Computed values

[r2SCAN+rVV10] urea (CH4N2O), at 6 GPa: calculated smallest direct gap = 5.729 eV; vs experimental value: CH4N2O (P-421m) at ambient pressure: optical gap = 6.18 eV (optical data)
[TASK] Si2H7N3O2 (space group P-1, No. 2): calculated smallest direct gap = 4.329 eV
[TM] WMo2Se6 (space group P-6m2): calculated smallest direct gap = 1.271 eV
[HSE12s] C6H12N3OP (space group R3m), at 2 GPa: calculated smallest direct gap = 5.779 eV, hole mass (harmonic mean over directions) = 1.819 m_e
[HSE06] InSb: calculated smallest direct gap = 0.334 eV; vs experimental value: band gap = 0.18 eV (zincblende, 298 K)
[rev-vdW-DF2] As2S3 (space group P-1, No. 2), -1% biaxial strain in the (001) plane: calculated smallest direct gap = 1.763 eV; vs experimental value: unstrained As2S3 (phase not stated): smallest direct gap = 2.9 eV (single crystal, optical absorption and reflectivity)
[HSE06] SrPbPBr (space group R3m, No. 160), +1% uniaxial strain along [1-100]: calculated smallest direct gap = 1.970 eV
[vdW-DF2] LuSiO (space group R-3m): calculated smallest direct gap = 1.188 eV
[MS1] ordered Hf0.4Zr0.4Ti0.2O2 (space group R3m, No. 160): calculated smallest direct gap = 2.687 eV
[DD-RSH-CAM] C6H2B2Cl2Se4 (space group P-1, No. 2), at 2 GPa: calculated smallest direct gap = 4.766 eV
[HSE06@PBE] ordered Ge0.75Si0.25 (space group C2/m, No. 12), +0.5% uniaxial strain along [100]: calculated smallest direct gap = 1.099 eV
[HISS] PtTiHfS6 (space group Cm, No. 8), on the lattice of HfZrPtS6: calculated smallest direct gap = 1.902 eV